[DFT (r2SCAN)] Zn6SeS2Te3 (space group P31m, No. 157), +1.6% biaxial strain in the (0001) plane: calculated E_g = 0.9 eV
[AM05] SiC (space group R-3m, No. 166), -1.6% uniaxial strain along [11-20] (remark: without LO-TO splitting): top zone-centre optical mode = 949 cm-1 [observed: unstrained SiC (3C (zinc blende), F-43m): highest zone-centre phonon 797.5 cm⁻¹ (292 K, FTIR reflectance)]
[DFT (r2SCAN)] BaMnF4 (space group Cmc21), spins alternating (001) planes: largest atomic spin magnetic moment = 4.600 μ_B, energy relative to the FM-initialized state = -9.92 meV per Mn atom [observed: BaMnF4 (Cmc21): ordered moment 4.8 μB (for Mn, neutron diffraction)]
[PW91] Hf3Sc2C4P (space group R3m, No. 160) (remark: doubtful: it includes the strain energy of another functional's geometry): ΔE_f = -0.9 eV/atom
[DFT (PBEsol)] γ-TiAl (space group P4/mmm), +1.2% biaxial strain in the (100) plane: cell volume per atom = 16 Å³ per atom
[DFT (PBE)] Pd (space group Fm-3m, No. 225): cell volume per atom = 15 Å³ per atom [observed: volume 14.71 Å³/atom (diffraction)]
[DFT (PBE)] CdS (space group P6_3mc, No. 186), on the lattice of CdSe (remark: without LO-TO splitting): top zone-centre optical mode = 232 cm-1 [observed: CdS (F-43m): highest zone-centre phonon 246 cm⁻¹ (film, 4.1 nm, 100 K, in situ resonant Raman)]
[DFT (r2SCAN)] NiCoGe2 (space group Pmc2_1, No. 26), -2% biaxial strain in the (100) plane (remark: doubtful): DOS within ~0.2 eV of E_F = 0.241 states/eV per atom